Simulation summary

* Bi₂GaAu [P3m1]: PET-OMat-S (machine-learned potential) elastic constant C44 1.95 GPa, Poisson's ratio (Hill) 0.457, longitudinal wave speed c_L in a polycrystal 2.220 km/s, transverse acoustic velocity v_T in polycrystalline form 0.628 km/s, Debye temperature from elastic constants 66.13 K
* BiSr₂H [P4/mmm]: PBE (remark: doubtful: differences from other cells or methods may come from unequal k-meshes, smearings or other settings) elastic constant C44 16.19 GPa, Poisson's ratio (Hill) 0.206, longitudinal wave speed c_L in a polycrystal 3.377 km/s, transverse acoustic velocity v_T in polycrystalline form 2.056 km/s, Debye temperature from elastic constants 213.2 K
* Li2AgSn [Fm-3m]: rVV10 elastic constant C44 36.84 GPa, Poisson's ratio (Hill) 0.316
* Al₂YTiO₆ [P4/mmm]: MACE-MPA-0 (machine-learned potential) elastic constant C44 75.56 GPa, Poisson's ratio (Hill) 0.281, longitudinal wave speed c_L in a polycrystal 8.517 km/s, transverse acoustic velocity v_T in polycrystalline form 4.699 km/s, Debye temperature from elastic constants 725.1 K
* In2AlSb3 [I-4m2]: PET-OMat-S (machine-learned potential) elastic constant C44 27.60 GPa, Poisson's ratio (Hill) 0.282, calculated Vickers hardness (empirical relation) 3.063 GPa, longitudinal wave speed c_L in a polycrystal 3.648 km/s, transverse acoustic velocity v_T in polycrystalline form 2.010 km/s, Debye temperature from elastic constants 205.3 K
* SnSiS4 [I-4]: PET-OMAD-S (machine-learned potential) elastic constant C44 19.79 GPa
* AlGaAsSb [P3m1]: PW91 (remark: doubtful) elastic constant C44 26.09 GPa, Poisson's ratio (Hill) 0.266, calculated Vickers hardness (empirical relation) 4.407 GPa, longitudinal wave speed c_L in a polycrystal 4.504 km/s, transverse acoustic velocity v_T in polycrystalline form 2.544 km/s, Debye temperature from elastic constants 280.8 K
* rocksalt AlP [Fm3̄m]: PBEsol elastic constant C44 38.24 GPa
* Ni₂MnCo₂Al₅ [P4/mmm]: MACE-MPA-0 (machine-learned potential) elastic constant C44 125.4 GPa, Poisson's ratio (Hill) 0.274, longitudinal wave speed c_L in a polycrystal 6.694 km/s, transverse acoustic velocity v_T in polycrystalline form 3.737 km/s, Debye temperature from elastic constants 540.4 K
* PdCo₃Si₄ [R3]: SevenNet-l3i5 (machine-learned potential) elastic constant C44 45.41 GPa
* fcc Ir [Fm-3m]: r²SCAN elastic constant C44 277.2 GPa, Poisson's ratio (Hill) 0.239, longitudinal wave speed c_L in a polycrystal 5.572 km/s, transverse acoustic velocity v_T in polycrystalline form 3.264 km/s, Debye temperature from elastic constants 445.0 K [lab value: C44 = 256 GPa (single crystal, 300 K), Poisson's ratio = 0.26 (fcc, 298 K, annealed), longitudinal speed of sound = 5.32 km/s (polycrystal), transverse speed of sound = 3050 m/s (fcc), Debye temperature = 420 K (low-temperature value)]
* SbIn2Bi3 [P-6m2]: PET-OMAD-S (machine-learned potential) elastic constant C44 20.55 GPa, Poisson's ratio (Hill) 0.435
* Ni₃Co₃FeMn [P4̄m2]: MEAM (force field) elastic constant C44 92.19 GPa, Poisson's ratio (Hill) 0.318, longitudinal wave speed c_L in a polycrystal 5.868 km/s, transverse acoustic velocity v_T in polycrystalline form 3.035 km/s, Debye temperature from elastic constants 451.3 K
* NbMgC₂ [P4/mmm]: MACE-MPA-0 (machine-learned potential) elastic constant C44 74.70 GPa, Poisson's ratio (Hill) 0.288, longitudinal wave speed c_L in a polycrystal 8.186 km/s, transverse acoustic velocity v_T in polycrystalline form 4.464 km/s, Debye temperature from elastic constants 659.0 K
* K [Im3̄m]: PBEsol elastic constant C44 2.83 GPa, Poisson's ratio (Hill) 0.343 [lab value: C44 = 1.88 GPa (single crystal, 298 K, adiabatic), Poisson's ratio = 0.35 (bcc, 298 K, annealed)]
* Al₂GaInO₆ [R3]: SevenNet-l3i5 (machine-learned potential) elastic constant C44 87.31 GPa, Poisson's ratio (Hill) 0.282, longitudinal wave speed c_L in a polycrystal 7.645 km/s, transverse acoustic velocity v_T in polycrystalline form 4.214 km/s, Debye temperature from elastic constants 648.8 K